First-principles data

Compound & Space group & System & Functional & Remark & Result & experiment \\
\hline
ScTlO$_2$(001) surface & Pmmn & - & band alignment in G0W0 (on r2SCAN's bands) & - & IP (G0W0) 5.25 eV; electron affinity from one-shot GW 3.82 eV & - \\
TaK$_3$S$_4$ & Pnma & - & HSE06 & - & calculated bandgap 3.73 eV & - \\
CuMgAs & Pnma & - & PBEsol & - & volumetric mass density 5.60 g cm⁻³; energy above the lowest-energy combination of other phases -33 meV atom⁻¹; density of states at the Fermi level 0.02 per eV per atom & - \\
Zn$_2$MgS$_3$ & Cmc2$_1$ & - & G0W0 from r2SCAN (with r2SCAN's spin-orbit coupling added) & - & calculated G0W0+SOC direct band gap 4.37 eV; calculated minimum direct gap minus fundamental gap from G0W0 with spin-orbit coupling 0.00 eV & - \\
ordered ZnSe$_{0.8}$S$_{0.2}$ & I$\bar{4}$ & - & HSE06 & - & calculated bandgap 2.64 eV & ZnSe0.8S0.2 (P63mc): band gap = 2.84 eV (nanostructure, UV-vis absorption edge) \\
Rb$_4$SeBr$_2$ & I4$_1$/amd & - & r2SCAN+rVV10 & - & formation energy per atom -1.63 eV atom⁻¹ & - \\
Al7SbSi16O42(O2)3 & P1 & (010) surface & r2SCAN+rVV10 & - & E$_{surf}$ 0.13 J/m^2 & - \\
Cd$_2$Ti$_4$O & C2/m & - & r2SCAN & - & calculated bandgap 0.00 eV & - \\
RhErP & I4$_1$md & - & r2SCAN & - & formation energy per atom -1.40 eV atom⁻¹ & - \\
ordered Mg$_{0.5}$Hg$_{0.25}$Zn$_{0.25}$Se$_{0.0625}$S$_{0.9375}$ & Cm & - & r2SCANh & - & formation energy per atom -1.14 eV atom⁻¹ & - \\
chalcopyrite BeGeAs$_2$ & - & - & TASK & - & calculated E$_g$^dir − E$_g$ (TASK) 0.52 eV & - \\
beta-Ni$_2$ThP$_2$ & - & - & r2SCAN & - & volumetric mass density 9.04 g cm⁻³; energy above the lowest-energy combination of other phases 45 meV atom⁻¹; cohesive energy 5.47 eV atom⁻¹; density of states at the Fermi level 0.43 per eV per atom & - \\
V$_2$In$_2$O$_7$ & C2/m & - & r2SCAN & - & theoretical specific capacity for lithium insertion 117 mAh/g & - \\
beta-Zn$_2$P$_2$O$_7$ & C2/m & - & HSE06 & - & average volume per atom 10.9 Å³/atom & Zn2P2O7 (C2/c): volume = 10.96 Å³/atom (diffraction) \\
Cu2HgSiTeS3 & Cm & (110) surface & r2SCAN & may be polar & E$_{surf}$ 0.41 J/m^2 & - \\
SnSrO$_3$ & R$\bar{3}$ & neutral O vacancy (VO) & r2SCAN & - & change in net magnetic moment per vacancy 0.00 Bohr magnetons & - \\
Mg$_2$Y$_{13}$ & C2/m & - & r2SCAN & - & volumetric mass density 4.15 g cm⁻³; energy above the lowest-energy combination of other phases 57 meV atom⁻¹; cohesive energy 3.79 eV atom⁻¹; density of states at the Fermi level 1.08 per eV per atom & - \\
Mg2Cd3TeS4 & I-4m2 & - & r2SCAN & - & magnetization M 0.00 Bohr magnetons per atom & - \\
TaBeB & P63/mmc & - & r2SCAN & - & G 240 GPa; elastic modulus (E) 547 GPa & - \\
Ir2Pt & P-3m1 & - & r2SCAN, from the Fermi surface & - & direction-averaged plasma frequency 8.22 eV & - \\
CdTi2O5 & Cmcm & - & r2SCAN & - & formation energy per atom -2.79 eV atom⁻¹ & - \\
Mo3Zn2N & P4132 & interstitial Zn & r2SCAN & - & binding energy of an extra zinc atom to the host lattice -4.62 eV; single-Zn insertion potential -2.31 V; change in cell volume induced by one extra zinc atom 19.0 Å³; change in total cell magnetisation on addition of one zinc atom 0.00 Bohr magnetons & - \\
ZnHf & Pm$\bar{3}$m & - & r2SCAN+rVV10 & - & K$_0$ 130 GPa & - \\
Bi$_2$SrO$_6$ & P$\bar{3}$1m & - & r2SCAN & - & K$_0$ 83 GPa & - \\